Formula & Symmetry & System & Functional & Remark & Mean atomic volume [Å3/atom] & observed \\
\hline
ZrScInC & P-6m2 & -2% biaxial strain in the (10-10) plane & GGA-PBEsol & - & 17 & - \\
L12 Pt₃Sn & - & -2.25% (110) biaxial strain & GGA-PBEsol & - & 16 & unstrained Pt3Sn (Pm-3m): volume 16.00 Å³/atom (diffraction) \\
B₂NAs & R3m & - & GGA-PBE & - & 10 & - \\
ordered Ge₀.₂₅Si₀.₇₅ & P-4m2 & - & GGA-PBE & - & 21 & - \\
Pb₆SnSe₇ & I4/mmm & -1% strain applied along the [001] axis & GGA-PBE & - & 30 & - \\
LaSbTi₂O₆ & R3 & - & GGA-PBEsol & doubtful & 12 & - \\
TaMoS₂Se₂ & P-6m2 & +2.4% (0001) biaxial strain & rev-vdW-DF2 & - & 21 & - \\
ordered Hg₀.₅Zn₀.₅Se & P3m1 & - & DFT-LDA & - & 25 & - \\
rock-salt ZnTe & Fm-3m & - & GGA-PBE & - & 24 & ZnTe (F-43m): volume 28.22 Å³/atom (diffraction) \\
InTe & C2/m & -1.5% (001) biaxial strain & PBE+D3 & doubtful: it relaxed to a cell whose proportions differ from the given one's by over 8% & 33 & unstrained InTe (Fm-3m): volume 29.22 Å³/atom (diffraction) \\
CSi₃ & P-4m2 & at p = 3 GPa & PET-OMAD-S (machine-learned potential) & - & 14 & - \\
ZrMoSi₂ & Pmm2 & - & SevenNet-l3i5 (machine-learned potential) & doubtful: it relaxed to a cell whose proportions differ from the given one's by over 8% & 17 & - \\